- MgCu2Zn3 (space group P6/mmm): HSE06 calculated band gap E<sub>g</sub> 0.00 eV
- ordered Rh<sub>2</sub>Al<sub>0.5</sub>Ga<sub>0.5</sub>Si<sub>2</sub> (space group C2/m): HSE06 calculated band gap E<sub>g</sub> 0.00 eV
- hafnium niobium ruthenium nitride (HfNb<sub>2</sub>Ru<sub>3</sub>N<sub>6</sub>) (space group P312): MACE-MPA-0 (machine-learned potential) mean atomic volume 10.4 Å³ per atom
- Cs3KRb2Au3Br3 (space group Cm): PBEsol (remark: without LO-TO splitting) maximum zone-center phonon frequency (no LO-TO splitting) 100 1/cm
- ordered PdGe<sub>0.5</sub>Si<sub>0.5</sub> (space group Pmc2<sub>1</sub>), in the unit cell of Ni<sub>2</sub>GeSi: r2SCAN electronic density of states near the Fermi level (within about 0.2 eV) 0.175 states/eV per atom
- M'-type yttrium tantalate, sheared by +4.5% between the [010] and [100] axes: HSE06+BSE ground-state direct-exciton binding energy 1.069 eV, first bright exciton energy E<sub>X</sub> 5.500 eV, BSE refractive index at 589 nm 2.183
- ordered SrZr<sub>0.5</sub>Ti<sub>0.5</sub>O<sub>3</sub> (space group Pm): HSE06 calculated band gap E<sub>g</sub> 5.38 eV
- Ra3SrCa2Se3Te3 (space group Cm): N12 (remark: doubtful) effective mass of electrons 0.41 m_0
- La-Ni-Ga compound La<sub>2</sub>NiGa (space group Amm2): OFR2 formation energy -0.45 eV/atom
- Nb-Rh compound Nb<sub>3</sub>Rh (space group Pm-3n), +0.75% equibiaxial strain in (001): r2SCAN-L electronic density of states near the Fermi level (within about 0.2 eV) 0.741 states/eV per atom, E<sub>strain</sub> 2.347 meV per atom, ⟨σ<sub>∥</sub>⟩ (tension positive) 3.126 GPa
- lanthanum iron zinc oxide (La<sub>2</sub>FeZnO<sub>6</sub>) (space group R-3), at 10 gigapascals: CHGNet 0.3.0 (machine-learned potential) frequency of the lowest Γ-point optical mode (negative values denote imaginary frequencies) -50.44 1/cm
- magnesium telluride (space group R-3m), -3% [11-20] uniaxial strain: r2SCAN+D3(BJ) (remark: without LO-TO splitting) maximum zone-center phonon frequency (no LO-TO splitting) 269 1/cm
- Hf1 Mo1 O6 W1 (space group P1): optPBE-vdW (remark: not the ground state) mean atomic volume 18.3 Å³ per atom
- CaOBr (space group C2/m): PET-MAD-S 1.6 (machine-learned potential) (remark: without LO-TO splitting) maximum zone-center phonon frequency (no LO-TO splitting) 829 1/cm
- V2CrW3Pt6 (space group C2/m): PBEsol (remark: not the ground state) calculated band gap E<sub>g</sub> 0.00 eV
- ordered Sn<sub>0.5</sub>Ge<sub>0.5</sub>S<sub>0.5</sub>Se<sub>0.5</sub> (space group Pmn2<sub>1</sub>): r2SCAN+rVV10 (remark: doubtful) effective mass of electrons 0.25 m_0
- vanadium iron scandium nitride (VFe<sub>2</sub>ScN) (space group P4/mmm): r2SCAN crystal density 5.965 g cm⁻³, average distance from each atom to its closest neighbor 2.137 Å, cell length a 3.940 Å, unit-cell parameter c 3.974 Å, mean bond length between the V site and its 2 nearest neighbours 1.987 Å
- KAlTe2 (space group I4/mcm): HSE06 maximum zone-centre phonon frequency ω<sub>max</sub> of the modelled cell 348.9 1/cm
- Sr<sub>3</sub>SeO<sub>6</sub> (space group R-3), in the unit cell of Ba<sub>3</sub>SeO<sub>6</sub>: HSE06 calculated band gap E<sub>g</sub> 3.64 eV
- Ag-Pd compound AgPd (space group P4/nmm), (2,2) superlattice: PBEsol ρ<sub>0λ</sub> along c 12.58 10⁻¹⁶ Ω m²
- CdAu2Sn (space group Fm-3m): PBEsol direction-averaged ρλ 8.664 10⁻¹⁶ Ω m²
- Nb-Pt-Pd compound Nb<sub>2</sub>PtPd (space group P4/mmm): PET-OMat-S (machine-learned potential) formation energy -0.48 eV/atom
- germanium(II) oxide (space group P6<sub>3</sub>mc): r2SCAN+rVV10 crystal density 4.667 g cm⁻³, average distance from each atom to its closest neighbor 1.920 Å, cell length a 3.651 Å, unit-cell parameter c 10.93 Å, mean bond length between the Ge site and its 4 nearest neighbours 2.111 Å
- gold difluoride (space group Cmce), +1% [001] uniaxial strain: r2SCAN+D3(BJ) (remark: without LO-TO splitting) maximum zone-center phonon frequency (no LO-TO splitting) 492 1/cm
- Mo2IrRh (space group P4/mmm), +2.4% biaxial strain in the (001) plane, other dimensions held: optB88-vdW electronic density of states near the Fermi level (within about 0.2 eV) 0.587 states/eV per atom, mean Fermi velocity ⟨v<sub>F</sub>⟩ 6.324 10⁵ m/s, E<sub>strain</sub> 33.31 meV per atom, ⟨σ<sub>∥</sub>⟩ (tension positive) 14.13 GPa
- indium aluminum phosphide (InAl<sub>2</sub>P<sub>3</sub>) (space group Pmn2<sub>1</sub>): PBEsol0 calculated minimum direct band gap 2.485 eV
- α-zinc pyrovanadate (space group C2/c): HSE06+BSE ground-state direct-exciton binding energy 1.143 eV, first bright exciton energy E<sub>X</sub> 2.993 eV, BSE refractive index at 589 nm 2.185
- γ-silicon nitride: optB86b-vdW mean atomic volume 8.4 Å³ per atom [observed: Si3N4 (P63/m): volume 10.42 Å³/atom (diffraction)]
- Heusler AlNi<sub>2</sub>Ta, -0.5% equibiaxial strain in (001): PET-MAD-S 1.6 (machine-learned potential) frequency of the lowest Γ-point optical mode (negative values denote imaginary frequencies) 121.9 1/cm
- ordered In<sub>0.5</sub>Ga<sub>1.5</sub>O<sub>3</sub> (space group Cm): PBEsol mean atomic volume 11.4 Å³ per atom
- Zr-Nb compound ZrNb<sub>4</sub> (space group R-3m): HSE06 C33 190.6 GPa, C44 47.38 GPa, Poisson's ratio (Hill) 0.400, longitudinal sound velocity v<sub>l</sub> (polycrystalline) 4.908 km/s, aggregate shear-wave velocity V<sub>S</sub> 2.002 km/s, Debye temperature derived from elastic moduli 254.0 K
- In4As2NP (space group Cm): N12 formation energy 0.06 eV/atom